{"formula": "orthorhombic Ga2InRhSc3Ge2", "sg": "No. 38", "xc": "r²SCAN", "occupation n_3d per Sc atom": 1.9, "occupied Sc 3d band center relative to the Fermi level [eV]": -2.35, "occupation n_4d per Rh atom": 8.4, "occupied Rh 4d band center relative to the Fermi level [eV]": -3.10, "occupation n_5s per In atom": 1.0, "occupied In 5s band center relative to the Fermi level [eV]": -6.96}
{"formula": "C14H11NO4", "sg": "C2/c", "xc": "r²SCAN+rVV10 shifted to the HSE06 gap", "long-wavelength refractive index": 1.87, "electronic contribution to the dielectric constant": 3.49, "refractive index at a wavelength of 589 nm": 1.98, "double refraction at long wavelengths": 0.529, "refractive-index anisotropy at 589 nm": 0.686, "Abbe number": 7.8}
{"formula": "rhombohedral PdBa4O6", "sg": "No. 167", "xc": "r²SCAN", "C11 [GPa]": 133, "C12 [GPa]": 59.0, "C13 [GPa]": 51.9, "C33 [GPa]": 172, "C44 [GPa]": 36.1, "C14 [GPa]": 1.7}
{"formula": "monoclinic Pd2Y4O", "sg": "No. 11", "xc": "r²SCAN", "spectral extent of optical hyperbolicity [eV]": 0.00, "average interband ε₂ between 800 and 2500 nm": 33}
{"formula": "monoclinic Sn7Ag2Ca6", "sg": "No. 12", "case": "Mössbauer signal from 119Sn nuclei", "xc": "r²SCAN", "mean isomer shift δ with respect to CaSnO3 or SnO2 [mm/s]": 2.05}
{"formula": "cubic InPtNiTi", "sg": "No. 216", "xc": "r²SCAN", "σ_abs/V for a small spherical nanoparticle in water at λ = 400–700 nm [μm²/μm³]": 11, "σ_abs/V for a small spherical nanoparticle in water at λ = 700–1350 nm [μm²/μm³]": 6.6}
{"formula": "rhombohedral CrV4", "sg": "No. 166", "xc": "r²SCAN", "reflectance at 450 nm [%]": 54, "reflectance at 550 nm [%]": 55, "reflectance at 633 nm [%]": 54, "reflectance at 650 nm [%]": 55}
{"formula": "hexagonal Al3RuY2", "sg": "No. 194", "xc": "r²SCAN", "maximum ρλ over the transport axes [×10⁻¹⁶ Ω m²]": 36.4}
{"formula": "trigonal Pb2RaBr6", "sg": "No. 162", "xc": "r²SCAN shifted to the HSE06 gap + SOC", "long-wavelength refractive index": 2.01, "electronic contribution to the dielectric constant": 4.04, "refractive index at a wavelength of 589 nm": 2.11, "double refraction at long wavelengths": 0.017, "refractive-index anisotropy at 589 nm": 0.022, "Abbe number": 13}
{"formula": "hexagonal Cu3Mg2Ca", "sg": "No. 194", "xc": "r²SCAN", "average volume per atom [Å³ per atom]": 18}
{"formula": "tetragonal FeMn4V3", "sg": "No. 123", "xc": "r²SCAN", "C11 [GPa]": 165, "C12 [GPa]": 26.1, "C13 [GPa]": 67.0, "C33 [GPa]": 193, "C44 [GPa]": 81.1, "C66 [GPa]": 88.6}
{"formula": "Rb3NpGe2O8", "sg": "C2/m", "xc": "r²SCAN", "b-axis hole effective mass [m0]": 2.6, "hole effective mass along [100] [m0]": 14}
{"formula": "trigonal Eu3O5H4", "sg": "No. 164", "xc": "r²SCAN+rVV10", "occupation n_1s per H atom": 0.3, "occupied H 1s band center relative to the Fermi level [eV]": -9.40}
{"formula": "monoclinic CrSrO4", "sg": "No. 14", "lab value": "volume 14.26 Å³/atom (diffraction)", "xc": "r²SCAN", "average volume per atom [Å³ per atom]": 14}
{"formula": "monoclinic CdHgLi2F6", "sg": "No. 8", "xc": "r²SCAN", "average volume per atom [Å³ per atom]": 11}
{"formula": "monoclinic Ag3ClF5", "sg": "No. 12", "xc": "r²SCAN", "maximum ρλ over the transport axes [×10⁻¹⁶ Ω m²]": 286, "degree of transport spin polarisation [%]": 94}